Crystal  Symmetry  Case  Functional  Remark  Result  expt.
monoclinic Hg$_2$Ge$_2$Bi$_3$As  C2  -  N12  -  formation energy 0.16 eV atom⁻¹  -
rhombohedral HfS$_2$  R$\bar{3}$m  -  vdW-DF3-opt1  without LO-TO splitting  highest phonon wavenumber at q = 0 (without LO–TO splitting) 329 cm⁻¹  HfS2 (1T, P-3m1): highest zone-centre phonon 340.2 cm⁻¹ (300 K, Raman scattering)
La3YSc4Sb4  I4mm  +5.4% shear strain between [001] and [100]  PBEsol  -  density of electronic states g(E) within roughly 0.4 eV on either side of the Fermi level 1.160 states/eV per atom; energy difference ΔE with respect to the unstrained lattice 7.091 meV atom⁻¹; shear component of the stress tensor 1.484 GPa  -
tetragonal Al$_4$AgNi  P4/mmm  -  r2SCAN  -  lowest Γ-point phonon frequency excluding acoustic modes (imaginary reported as negative) 138.2 cm⁻¹  -
orthorhombic CuIrMo$_2$  Fmmm  -  PBEsol  -  computed energy band gap 0.00 eV  -
monoclinic Al$_4$NPBi$_2$  Pm  -  MACE-MPA-0 (machine-learned potential)  doubtful: it relaxed to a cell whose proportions differ from the given one's by over 8%; without LO-TO splitting  highest phonon wavenumber at q = 0 (without LO–TO splitting) 564 cm⁻¹  -
orthorhombic Cu$_2$GeS$_2$Se  Imm2  -  r2SCAN  -  volume 19.3 Å3/atom  -
tetragonal Ga$_3$Co$_2$Mn  P4/mmm  (110) in-plane biaxial strain of -2.4%  PBEsol  -  magnetic moment per atom 0.37 μB per atom  -